Calculated properties

Calculations on CdPdO2 in P4/mmm with MACE-MPA-0 (machine-learned potential) yield a volume of 13 Å³/atom.
Calculations on AgSn in P-6m2 with PBEsol yield a theoretical band gap of 0.0 eV.
With PBEsol, we obtain for PbGeZrTiO6 in Pmm2 (fixed SnPbZrTiO6 cell) a theoretical band gap of 1.7 eV.
Calculations on Sb2Ga2N3As in Cm with PBE yield a density of 5.160 g/cm³, a mean distance to the nearest neighbour of 2.060 Å, a lattice constant a of 15.20 Å, a lattice constant b of 3.387 Å, a lattice constant c of 6.298 Å and a β of the conventional cell of 97.04 °.
With PBEsol, we obtain for HfTiO4 in Cmmm a formation energy of -3.3 eV/atom. In experiments on HfTiO4 (orthorhombic alpha-PbO2 type, disordered, Pbcn), the formation enthalpy is -2034 kJ/mol (powder, 298 K, oxide-melt solution calorimetry with tabulated oxide enthalpies).
Calculations on LuYOsMg in F-43m with PBEsol yield a density of states within about 0.2 eV of the Fermi level of 0.593 states/eV per atom, a mean Fermi velocity of 4.616 10⁵ m/s, a shear modulus (Hill average) of 31.32 GPa, a Young's modulus (Hill average) of 84.74 GPa, an elastic constant C11 of 135.1 GPa and an elastic constant C12 of 76.35 GPa.
With GFN1-xTB (tight binding), we obtain for 2H-WSSe a theoretical band gap of 1.5 eV. As measured, WSSe (P3m1) has an optical gap of 1.9 eV (film, 1 layer, 0 K, photoluminescence).
With PBEsol, we obtain for BaCuSeF in P4/nmm a theoretical smallest direct gap of 1.345 eV. As measured, it has a band gap of 3.0 eV (298 K, bulk sample, undoped).
With HSE06@PBE, we obtain for GeSiN2O in P21 (-3% equibiaxial strain in (100)) a theoretical band gap of 5.4 eV.
Calculations on GaHg in P213 with PBE yield a formation energy of 0.1 eV/atom.
Calculations on niobium stannide in Pm-3m with PET-MAD-S 1.6 (machine-learned potential) yield a volume of 19 Å³/atom. Experiment gives Nb3Sn (Pm-3n) a volume of 18.49 Å³/atom (diffraction).
Calculations on Pt3Pd5Si8 in Cm with PET-OMat-S (machine-learned potential) yield a shear modulus (Hill average) of 62.96 GPa and a Young's modulus (Hill average) of 166.2 GPa.
Calculations on cubic KCdF3 in Pm-3m (at 12 GPa) with LDA yield an electron effective mass of 0.45 m_e.
Calculations on WCrP2Cl2 in P-6m2 with PBEsol yield a density of states within about 0.2 eV of the Fermi level of 0.822 states/eV per atom.
With PET-MAD-S 1.6+D3(BJ) (machine-learned potential), we obtain for In5GaP2Sb4 in Cm (-1% equibiaxial strain in (001)) a volume of 30 Å³/atom.
Calculations on a free-standing 2D crystal of Fe2PCl with PBEsol yield a theoretical band gap of 0.0 eV.